DFT results

[r²SCAN] YbMnSb2 in P4/nmm, No. 129 (remark: metallic, and in good metals electrons carry most of the heat): Pugh's ratio B/G = 1.38, longitudinal elastic wave velocity (v_l) = 3.38 km s⁻¹, speed of sound (transverse waves) = 2.05 km s⁻¹, average sound velocity = 2.26 km s⁻¹, Debye temperature = 231 K, theoretical minimum κ_L = 0.49 W/mK; vs expt.: Debye temperature = 204 K (tetragonal layered, single crystal, calorimetric, low-temperature specific heat in 9 T)
[r2SCAN+rVV10] CuAs4S3Cl in Pbcm, No. 57: Pugh's ratio B/G = 1.69, longitudinal elastic wave velocity (v_l) = 2.79 km s⁻¹, speed of sound (transverse waves) = 1.61 km s⁻¹, average sound velocity = 1.78 km s⁻¹, Debye temperature = 184 K, theoretical minimum κ_L = 0.40 W/mK
[r²SCAN] Ba3Rh2In4 in C2/m (remark: metallic, and in good metals electrons carry most of the heat): Pugh's ratio B/G = 2.81, longitudinal elastic wave velocity (v_l) = 2.88 km s⁻¹, speed of sound (transverse waves) = 1.42 km s⁻¹, average sound velocity = 1.59 km s⁻¹, Debye temperature = 153 K, theoretical minimum κ_L = 0.33 W/mK
[r2SCAN+U] nickel(II) metaborate in C2/c, No. 15: Pugh's ratio B/G = 1.69, longitudinal elastic wave velocity (v_l) = 9.20 km s⁻¹, speed of sound (transverse waves) = 5.29 km s⁻¹, average sound velocity = 5.88 km s⁻¹, Debye temperature = 887 K, theoretical minimum κ_L = 2.8 W/mK
[r²SCAN] La2Pt4GaAl in P-3m1, No. 164 (remark: metallic, and in good metals electrons carry most of the heat): Pugh's ratio B/G = 2.94, longitudinal elastic wave velocity (v_l) = 3.72 km s⁻¹, speed of sound (transverse waves) = 1.80 km s⁻¹, average sound velocity = 2.02 km s⁻¹, Debye temperature = 219 K, theoretical minimum κ_L = 0.54 W/mK
[r²SCAN] Ta10Nb in C2/m, No. 12 (remark: metallic, and in good metals electrons carry most of the heat): Pugh's ratio B/G = 3.19, longitudinal elastic wave velocity (v_l) = 4.23 km s⁻¹, speed of sound (transverse waves) = 1.99 km s⁻¹, average sound velocity = 2.24 km s⁻¹, Debye temperature = 254 K, theoretical minimum κ_L = 0.66 W/mK
[r²SCAN] Ti2Zn3 in I4/mmm, No. 139 (remark: metallic, and in good metals electrons carry most of the heat): Pugh's ratio B/G = 1.65, longitudinal elastic wave velocity (v_l) = 5.63 km s⁻¹, speed of sound (transverse waves) = 3.26 km s⁻¹, average sound velocity = 3.62 km s⁻¹, Debye temperature = 436 K, theoretical minimum κ_L = 1.1 W/mK
[r²SCAN] Sr3Zn2Sn2 in Immm, No. 71 (remark: metallic, and in good metals electrons carry most of the heat): Pugh's ratio B/G = 1.49, longitudinal elastic wave velocity (v_l) = 3.87 km s⁻¹, speed of sound (transverse waves) = 2.31 km s⁻¹, average sound velocity = 2.55 km s⁻¹, Debye temperature = 242 K, theoretical minimum κ_L = 0.48 W/mK
[r²SCAN] Co4Ni4Pt in I4/mmm (remark: metallic, and in good metals electrons carry most of the heat): Pugh's ratio B/G = 2.22, longitudinal elastic wave velocity (v_l) = 5.74 km s⁻¹, speed of sound (transverse waves) = 3.04 km s⁻¹, average sound velocity = 3.40 km s⁻¹, Debye temperature = 453 K, theoretical minimum κ_L = 1.3 W/mK
[r²SCAN] La5Cu6 in Cmmm (remark: metallic, and in good metals electrons carry most of the heat): Pugh's ratio B/G = 4.48, longitudinal elastic wave velocity (v_l) = 3.09 km s⁻¹, speed of sound (transverse waves) = 1.28 km s⁻¹, average sound velocity = 1.45 km s⁻¹, Debye temperature = 150 K, theoretical minimum κ_L = 0.38 W/mK
[r²SCAN] SrNi in Cmcm, No. 63 (remark: metallic, and in good metals electrons carry most of the heat): Pugh's ratio B/G = 1.94, longitudinal elastic wave velocity (v_l) = 3.47 km s⁻¹, speed of sound (transverse waves) = 1.92 km s⁻¹, average sound velocity = 2.14 km s⁻¹, Debye temperature = 216 K, theoretical minimum κ_L = 0.47 W/mK
[r²SCAN] Mg3Al4Ge2 in P-62m, No. 189 (remark: metallic, and in good metals electrons carry most of the heat): Pugh's ratio B/G = 2.98, longitudinal elastic wave velocity (v_l) = 5.57 km s⁻¹, speed of sound (transverse waves) = 2.68 km s⁻¹, average sound velocity = 3.01 km s⁻¹, Debye temperature = 339 K, theoretical minimum κ_L = 0.87 W/mK
[r²SCAN] Zr2NiSiP in P63/mmc (remark: metallic, and in good metals electrons carry most of the heat): Pugh's ratio B/G = 1.99, longitudinal elastic wave velocity (v_l) = 6.55 km s⁻¹, speed of sound (transverse waves) = 3.60 km s⁻¹, average sound velocity = 4.01 km s⁻¹, Debye temperature = 468 K, theoretical minimum κ_L = 1.2 W/mK
[r²SCAN] NaSb5O8 in P-1, No. 2: Pugh's ratio B/G = 1.46, longitudinal elastic wave velocity (v_l) = 2.95 km s⁻¹, speed of sound (transverse waves) = 1.76 km s⁻¹, average sound velocity = 1.95 km s⁻¹, Debye temperature = 224 K, theoretical minimum κ_L = 0.54 W/mK
[r²SCAN] Ca6N2Se3 in R-3c, No. 167: Pugh's ratio B/G = 1.41, longitudinal elastic wave velocity (v_l) = 5.61 km s⁻¹, speed of sound (transverse waves) = 3.39 km s⁻¹, average sound velocity = 3.75 km s⁻¹, Debye temperature = 399 K, theoretical minimum κ_L = 0.88 W/mK
[r²SCAN] MgTa3S6 in P6322, No. 182 (remark: metallic, and in good metals electrons carry most of the heat): Pugh's ratio B/G = 1.51, longitudinal elastic wave velocity (v_l) = 4.73 km s⁻¹, speed of sound (transverse waves) = 2.80 km s⁻¹, average sound velocity = 3.11 km s⁻¹, Debye temperature = 348 K, theoretical minimum κ_L = 0.81 W/mK